Simulation summary

Formula & Symmetry & System & Theory & Remark & V/N [Å³ per atom] & experiment \\
\hline
NbTi2W3N6 & P3m1 & at 10 GPa & SCAN & - & 9.7 & - \\
tetragonal FeBr$_{2}$ & P4$_{2}$/mnm & - & vdW-DF-C09 & not the ground state & 23.1 & FeBr2 (P-3m1): volume = 25.63 Å³/atom (293 K, diffraction) \\
trigonal MgSiN$_{2}$ & P3m1 & +0.5% (0001) biaxial strain & PBE & - & 11.2 & - \\
In3GaTe2Se2 & P3m1 & +1% uniaxial strain along [1-100] & LDA & - & 29.9 & - \\
rhombohedral Zn$_{5}$STe$_{4}$ & R3m & - & PBEsol & - & 26.9 & - \\
D019 Ti$_{3}$Ga & - & +1.5% (0001) biaxial strain & PBEsol & - & 16.0 & unstrained Ti3Ga (P63/mmc): volume = 16.54 Å³/atom (diffraction) \\
SnMgO2 & P4mm & - & PBE+D3(BJ) & - & 17.1 & - \\
Sc5InN6 & C2/m & -0.8% biaxial strain in the (001) plane & PBE & - & 11.7 & - \\
CaF2-type PtGa$_{2}$ & - & - & PBEsol & - & 17.4 & volume = 17.21 Å³/atom (diffraction) \\
trigonal GeSi$_{2}$ & P3m1 & -2.4% (11$\bar{2}$0) biaxial strain & PBEsol & - & 20.1 & - \\
trigonal Nb$_{2}$Mo$_{2}$CN$_{3}$ & P3m1 & - & PET-MAD-S 1.6 (machine-learned potential) & - & 10.6 & - \\
orthorhombic Al$_{4}$PAs$_{2}$Sb & Pmm2 & - & GFN1-xTB (tight binding) & - & 22.3 & - \\
orthorhombic YSc$_{2}$InN$_{4}$ & Pmm2 & +0.8% (001) biaxial strain & PBE & - & 12.8 & - \\
corundum-type Ga$_{2}$O$_{3}$ & - & - & PBEsol+D3(BJ) & - & 9.7 & Ga2O3 (C2/m): volume = 10.44 Å³/atom (273 K, diffraction) \\
rhombohedral LiCuCl$_{2}$ & R$\bar{3}$m & - & PW91 & - & 17.1 & - \\
LaBiAl2O6 & P4/mmm & - & r2SCAN & - & 10.7 & - \\